DFT results

| Crystal | Symmetry | System | Theory | Remark | Result | experiment |
|---|---|---|---|---|---|---|
| rhombohedral Zr2CN | #166 | Mo dopant on a Zr site, site fraction 1/14 | DFT (PBE) | - | average DOS within approximately ±0.4 eV of the Fermi level 0.247 states/eV per atom | - |
| Ca2SnO4 | Pbam | - | DFT-LDA | - | average volume per atom 12.6 Å^3/atom | volume = 13.02 Å³/atom (diffraction) |
| tetragonal Pb3SnTe2S2 | #123 | - | DFT (PBE) | - | average volume per atom 31.1 Å^3/atom | - |
| MoPt | Pmma | (100) surface, 11.3 Å film | DFT (PBEsol) | doubtful: it includes the strain energy of another functional's geometry | surface energy per unit area 2.83 J/m^2 | - |
| rhombohedral ordered AlP0.5As0.5 | #160 | (11-20) surface, film thickness 7.9 Å | HSEsol | - | electron affinity χ 4.12 eV | - |
| Sc3InGa2N6 | P3m1 | - | DFT-LDA | - | formation energy -1.29 eV per atom | - |
| orthorhombic ordered Cd0.25Zn0.75S | #38 | - | r2SCAN+D3(BJ) | - | formation energy -0.91 eV per atom | - |
| LaCd | - | slab cut parallel to the (110) plane, thickness of about 11 Å, with substitution of the outermost Cd by Zn | AM05 | - | average DOS within approximately ±0.2 eV of the Fermi level 1.056 states/eV per atom | - |
| GaAl3N4 | P3m1 | (11-20) surface, 7.8 Å film | DFT (PBEsol) | - | average nearest-neighbor distance 1.851 angstrom; separation of the film's two opposite outermost atomic planes 6.414 angstrom; minimum nearest-neighbour distance 1.785 angstrom | - |
| rhombohedral FePtSi4 | #166 | - | DFT (PBEsol) | - | average DOS within approximately ±0.2 eV of the Fermi level 0.437 states/eV per atom | - |
| rhombohedral KYS2 | #166 | (11-20) surface, film thickness 6.1 Å | HSE06@PBE | - | calculated VBM–CBM gap 3.05 eV | KYS2 (R-3m): optical gap = 4.01 eV (at room temperature, from photoluminescence excitation spectra, on an Eu-doped single crystal) |
| wurtzite AlN | - | (11-20) surface, film thickness 9.4 Å | PET-OMat-S (machine-learned potential) | - | surface energy per unit area 2.26 J/m^2 | - |
| rock-salt CdS | Fm-3m | neutral Cd interstitial, 32-atom cell, S-rich | DFT (r2SCAN) | - | E_form 4.17 eV | - |
| In2AlP2As | Imm2 | (100) surface, 8.3 Å film | RPBE | doubtful: it includes the strain energy of another functional's geometry | surface energy per unit area 0.50 J/m^2 | - |
| monoclinic AuGa8Sb | #5 | neutral vacant Ga site (3-fold site), 30-atom supercell, elemental reference states | revPBE | doubtful: it includes the strain energy of another functional's geometry | E_form 0.23 eV | - |
| rhombohedral Ni2O3 | #167 | (0001) surface, film thickness 4.4 Å | DFT (PBE) | - | surface energy per unit area 0.66 J/m^2 | - |